HSE06@PBE predicts that B6N5P (space group P-62m) (at 1.5 GPa) has a theoretical band gap of 1.6 eV.
DFT (PBEsol) predicts that Ga2O3 (space group C2/c) has a static permittivity of 16. In the lab, Ga2O3 (β, monoclinic, C2/m) shows a static permittivity of 10.
DFT (PBEsol) gives Mn₅O₈ (space group C2/m) (-3.6% uniaxial strain along [010]) a theoretical band gap of 0.0 eV.
PET-OMAD-S (machine-learned potential) predicts that In₇AlAs₈ (space group Pmm2) (+3% biaxial strain in the (001) plane) has a volume of 28 Å³ per atom.
PET-OMat-S (machine-learned potential) predicts that BiTiO₃ (space group R3m) (remark: without LO-TO splitting) has a top optical phonon of 473 cm⁻¹.
DFT (PBE) predicts that HfN (space group P6₃/mmc) has an energy of formation of -1.7 eV per atom. In the lab, HfN (B1, Fm-3m) shows a formation enthalpy of -88.2 kcal/mol (298 K).
DFT (PBE) predicts that TaNb3O8 (space group Pmmm) has a longest distance from O to its first shell of neighbours of 2.093 Å.
DFT (PBEsol) gives Ti₂WMoAl₁₂ (space group I4/mmm) (at 3 GPa) a lattice constant a of 5.322 Å, a lattice constant c of 16.68 Å, a density of 4.917 g/cm³, a mean distance to the nearest neighbour of 2.661 Å, a shortest distance from Al to its first shell of neighbours of 2.660 Å and a longest distance from Al to its first shell of neighbours of 2.818 Å.
DFT (PBEsol) predicts that MnFeCoNi (space group Pmm2) has a volume of 10 Å³ per atom.
PET-OMat-S (machine-learned potential) gives alpha-Fe₂O₃ a volume of 11 Å³ per atom. Measurements on Fe2O3 (R-3c) find a volume of 10.04 Å³/atom (diffraction).
PET-MAD-S 1.6 (machine-learned potential) gives WTiO₄ (space group Pmn2₁) (+3.6% shear strain between [010] and [001]) an energy relative to the unstrained cell of 10.97 meV/atom and a shear stress of 8.992 GPa.
rSCAN gives LaIrGe₃ (space group I4mm) a volume of 20 Å³ per atom.
WC gives Li₂Zn (space group P6/mmm) a volume of 14 Å³ per atom.
HSE06@PBE predicts that Sn₃PO₄F₃ (space group R3) (+1% biaxial strain in the (0001) plane, other dimensions held) has a theoretical band gap of 4.9 eV. In the lab, Sn3PO4F3 (R3) shows an optical gap of 4.31 eV (at room temperature, by diffuse reflectance, on a powder).
PBE+D3(BJ) predicts that Mo₂Se₃Te (space group P3̄m1) (P-3m1 order with 6% unlike pairs) has an energy of formation of -0.6 eV per atom.
PET-OMat-S (machine-learned potential) gives CoCuSn₂ (space group P6̄m2) a lowest optical phonon at the zone centre (negative if imaginary) of 72.39 cm⁻¹.